{"formula": "ordered K0.75Li0.25NO3", "sg": "R3", "xc": "r2SCANh", "calculated band gap E_g [eV]": 4.86}
{"formula": "GaZrS3", "sg": "P3m1", "xc": "r2SCAN+rVV10", "calculated band gap E_g [eV]": 0.70}
{"formula": "Pb2La2O7", "sg": "Cmc21", "xc": "DD-r2SCANH with spin-orbit coupling", "calculated band gap E_g [eV]": 2.34}
{"formula": "Pb2GaTaO6", "sg": "Fm-3m", "xc": "DD-r2SCANH with spin-orbit coupling", "calculated band gap E_g [eV]": 3.90}
{"formula": "Li3MnFe4O8", "sg": "P1", "xc": "r²SCAN", "calculated band gap E_g [eV]": 0.72}
{"formula": "KNaNbOF5", "sg": "Pna21", "xc": "GW (G0W0 from r2SCAN)", "calculated band gap E_g [eV]": 8.83}
{"formula": "Na2InSb", "sg": "Fm-3m", "xc": "HSE", "calculated band gap E_g [eV]": 0.19}
{"formula": "BaPt2Cd2", "sg": "I4/mmm", "xc": "GGA-PBE", "calculated band gap E_g [eV]": 0.00}
{"formula": "CaBiO2I", "sg": "P2_1/m", "xc": "HSE", "calculated band gap E_g [eV]": 3.86}
{"formula": "ordered Sr0.5Ca0.5ZrO3", "sg": "Pmc2_1", "xc": "r²SCAN", "calculated band gap E_g [eV]": 4.44}
{"formula": "TiSeS2", "sg": "P2_1/m", "xc": "HSE", "calculated band gap E_g [eV]": 1.11}
{"formula": "FeSi2", "sg": "Cmce", "xc": "DD-r2SCANH", "calculated band gap E_g [eV]": 1.21, "experimental value": "band gap = 0.85 eV (β, direct)"}
{"formula": "CsCa2Br5", "sg": "I4/mcm", "xc": "r²SCAN", "calculated band gap E_g [eV]": 4.61}
{"formula": "MgAl2S4", "sg": "R-3m", "xc": "HSE", "calculated band gap E_g [eV]": 2.98, "experimental value": "MgAl2S4 (Pnma): optical gap = 4.33 eV (at 13 K, by optical absorption, on a single crystal)"}
{"formula": "Cs3Sb", "sg": "P6_3/mmc", "xc": "HSE", "calculated band gap E_g [eV]": 0.60, "experimental value": "Cs3Sb (cubic): band gap = 1.6 eV"}
{"formula": "KEuS2", "sg": "R-3m", "xc": "r2SCAN+rVV10", "calculated band gap E_g [eV]": 0.00}
{"formula": "Li11P2S9Cl3", "sg": "P1", "xc": "r2SCAN+rVV10", "calculated band gap E_g [eV]": 2.68}
{"formula": "Cs2SrI2Cl2", "sg": "I4/mmm", "xc": "DD-r2SCANH with spin-orbit coupling", "calculated band gap E_g [eV]": 6.58}
{"formula": "hexagonal Y2O2S", "sg": "P-3m1", "xc": "GW (G0W0 from r2SCAN)", "calculated band gap E_g [eV]": 4.85, "experimental value": "band gap = 4.8 eV"}
{"formula": "Cu2Mg2Se2S", "sg": "R3m", "xc": "HSEsol", "calculated band gap E_g [eV]": 1.72}
{"formula": "ordered MgTe0.25Se0.75", "sg": "P-6m2", "xc": "r2SCAN+rVV10", "calculated band gap E_g [eV]": 1.39}
{"formula": "Sr2LuTaO6", "sg": "R-3", "xc": "HSE", "calculated band gap E_g [eV]": 5.43}
{"formula": "YPtP", "sg": "P6_3/mmc", "xc": "HSE", "calculated band gap E_g [eV]": 0.00}
{"formula": "Na3Mg3As2P", "sg": "P4/nmm", "xc": "HSE", "calculated band gap E_g [eV]": 1.92}
{"formula": "K2LiScAs2", "sg": "Ibam", "xc": "HSEsol", "calculated band gap E_g [eV]": 1.79}
{"formula": "Sr2CaF6", "sg": "Immm", "xc": "r2SCAN0", "calculated band gap E_g [eV]": 10.27}
{"formula": "LaIn3", "sg": "P6_3/mmc", "xc": "GGA-PBE", "calculated band gap E_g [eV]": 0.00, "experimental value": "LaIn3 (Pm-3m): band gap = 0 eV (a metal, no gap)"}
{"formula": "AcRhPo", "sg": "F-43m", "xc": "r2SCAN+rVV10", "calculated band gap E_g [eV]": 0.00}
{"formula": "W3Si4N9", "sg": "P3m1", "xc": "GGA-PBE", "calculated band gap E_g [eV]": 0.00}
{"formula": "LiBS2", "sg": "I-42d", "xc": "HSE", "calculated band gap E_g [eV]": 3.33}
{"formula": "BaAl2GeSe6", "sg": "P1", "xc": "HSEsol", "calculated band gap E_g [eV]": 2.93}
{"formula": "Ca3AsHCl2", "sg": "P4/mmm", "xc": "r2SCAN+rVV10", "calculated band gap E_g [eV]": 2.26}